Simulation summary

ordered MgSe0.5Te0.5 (space group I-42d), +0.75% biaxial strain in the (100) plane by PET-OMat-S (machine-learned potential) => strain energy per atom 0.467 meV per atom, mean in-plane normal stress in the tension-positive convention 0.305 GPa
BTaO4 (space group I41/amd) by PET-OMAD-S (machine-learned potential) => K0 280 GPa
Ba3MgO4 (space group R-3c) by G0W0+BSE => refractive index n at 589 nm with electron-hole interaction 2.047
C15 TaV2, -0.8% biaxial strain in the (111) plane by DFT (r2SCAN) => V/N 15 A^3/atom [measured: unstrained TaV2 (Fd-3m): volume 15.29 Å³/atom (diffraction)]
orthorhombic PdSn by PBEsol+DMFT => maximum dynamically screened moment of a d shell in the paramagnetic state 0.000 Bohr magnetons, largest instantaneous d-shell moment m_inst 0.708 Bohr magnetons, mass enhancement m*/m 1.010
BaAlInSe2Te2 (space group Ama2) by PET-MAD-S 1.6 (machine-learned potential) => E_form -1.2 eV/atom
RbLiCdO2 (space group C2/m), +2% biaxial strain in the (001) plane by DFT (PBEsol) => V/N 16 A^3/atom
TiV2SiC4 (space group P3m1) by hybrid DFT (HSE06) => average DOS within approximately ±0.2 eV of the Fermi level 0.202 states/eV per atom, GH 80.80 GPa, Hill-averaged Young's modulus 215.0 GPa, elastic stiffness c11 341.5 GPa, elastic stiffness c12 145.7 GPa, elastic stiffness c13 146.8 GPa